Calculated properties

At the r²SCAN level, Mn$_{5}$BGe$_{3}$ (P6$_{3}$/mcm, #193) shows a unit-cell edge length a of 7.197 Å and a cell parameter along the c axis of 4.966 Å.

According to r²SCAN, the (11-20) surface of PdPbF6 (R-3m) (7.3 Å film) has a surface energy per unit area of 0.20 J/m².

According to r2SCAN+rVV10, the Fe$_{2}$HfF$_{8}$ (110) surface (I$\bar{4}$2m, #121) (10.4 Å thick film) has a surface energy per unit area of 1.02 J/m².

At the MACE-MPA-0 (machine-learned potential) level, V$_{Mg}^{0}$ (site 3 of 4) in Ca$_{3}$Mg$_{7}$Ag$_{4}$ (C2/m, #12) (relative to the pure elements, supercell of 42 atoms) shows a ΔE$_{f}$ of 1.01 eV.

At the r²SCAN level, SnGe$_{3}$Se$_{8}$ (C2, #5) shows a directionally averaged hole effective mass (harmonic mean) of 0.528 mₑ, a shear modulus (VRH average) of 11.46 GPa, a Hill-averaged Young's modulus of 28.46 GPa, a ν (Hill average) of 0.241, a longitudinal wave velocity of the polycrystalline aggregate of 2.712 km s⁻¹ and an isotropic aggregate V$_{S}$ of 1.584 km s⁻¹.

At the r²SCAN level, Ni2Cu5Al (Pbam) shows an electronic DOS in a window of about ±0.4 eV centered on the Fermi energy of 0.327 states/eV per atom.

According to PBEsol+DMFT, V$_{Ru}^{0}$ in Mo$_{2}$RuNiSi$_{2}$ (R3m, #160) (simulation box of 24 atoms) has a maximum dynamically screened moment of a d shell in the paramagnetic state of 0.285 μ_B and a largest instantaneous d-electron local moment of 1.804 μ_B.

At the LDA level, Heusler VCo$_{2}$Ga shows an electronic DOS in a window of about ±0.2 eV centered on the Fermi energy of 0.753 states/eV per atom, an average Fermi velocity of 1.943 10⁵ m/s, a spin polarization around the Fermi energy of 36.40 % and a largest local magnetic moment (spin contribution) of 0.839 μ_B.

At the r²SCAN level, Sb$_{Sn}$ (next to 2 Ge and 2 Sn) in Si$_{2}$GeSn (Pmm2, #25) (1 out of 8) shows a unit-cell edge length a of 4.053 Å, a b-axis length of 4.092 Å, a cell parameter along the c axis of 11.60 Å, a mean distance between the dopant and its 4 nearest neighbours of 2.725 Å and a per-atom volume change ΔV/V$_{0}$ of 0.083 %.

According to HSE06+D3, zinc telluride (ZnTe) (R$\bar{3}$m, #166) (remark: doubtful) has a m$_{e}$* of 0.18 mₑ. Experiment gives ZnTe (F-43m) an electron mass of 0.124 m_e (conduction band edge).

At the HSE06 level, the ZrSb (010) surface (Cmcm, #63) (10.4 Å thick film) (remark: doubtful: it includes the strain energy of another functional's geometry) shows a surface energy per unit area of 0.98 J/m².

According to AK13, P$_{O}$ (site 3 of 3) in K$_{2}$LiBO$_{3}$ (P1, #1) (1 out of 18) has a calculated largest eigenvalue gap in the neighborhood of the Fermi level of 3.203 eV and a calculated occupied-unoccupied gap of 2.380 eV.

At the r2SCAN+D3(BJ) level, the InAl$_{4}$P$_{2}$As$_{3}$ (010) surface (Cm, #8) (4.0 Å thick film) shows an E$_{vac}$ − E$_{VBM}$ of 5.93 eV.

According to r²SCAN, the Cs$_{2}$NaMnH$_{6}$ (11$\bar{2}$0) surface (P$\bar{3}$m1, #164) (12.4 Å thick film) has a calculated E$_{gap}$ of 0.39 eV.

According to SevenNet-l3i5 (machine-learned potential), the (110) surface of ThS2 (Fm-3m) (11.7 Å film) has a surface energy per unit area of 0.53 J/m².

At the r²SCAN level, Sn substituting for Cd in wurtzite CdTe (P63mc) (1 in 18) shows a calculated largest eigenvalue gap in the neighborhood of the Fermi level of 0.677 eV and a calculated occupied-unoccupied gap of 0.677 eV. In the lab, CdTe (wurtzite, P63mc) shows a band gap of 1.53 eV (nanostructure, micro-photoluminescence).

According to r²SCAN, Zn substituting for B (next to 1 C) in B6C (R-3m) (1 in 48) has an electronic DOS in a window of about ±0.4 eV centered on the Fermi energy of 0.120 states/eV per atom.

According to PBEsol, Cs3KHf4Te8 (R3m) has a cell volume per atom of 32.0 A^3/atom.

According to r²SCAN, Pb$_{In}$ (10-fold site) in NiIn$_{5}$ (I4/mcm, #140) (1 out of 20) (remark: doubtful) has an electronic DOS in a window of about ±0.4 eV centered on the Fermi energy of 0.312 states/eV per atom.

According to r²SCAN, the (11-20) surface of SrZnO2 (R-3m) (3.8 Å film) has a CBM depth below vacuum of 2.03 eV.

At the HSE06 level, the (100) BeAg2SnS4 surface (I-4) (11.3 Å thick) shows a calculated E$_{g}$^dir of 2.499 eV.

At the r²SCAN level, H$_{i}^{0}$ in In$_{4}$PAs$_{3}$ (Pm, #6) (relative to the pure elements, supercell of 32 atoms) (remark: doubtful) shows a ΔE$_{f}$ of 1.40 eV.

According to r²SCAN, HfNb2IrO8 (Cmmm) has a unit-cell edge length a of 6.787 Å, a b-axis length of 6.818 Å, a cell parameter along the c axis of 6.097 Å, a mass density of 8.057 g/cc, a mean nearest-neighbour distance of 2.017 Å and a smallest interatomic separation of 1.992 Å.

At the PBEsol level, TiCo$_{2}$Al$_{2}$ (I4mm, #107) shows a bulk modulus B of 166 GPa.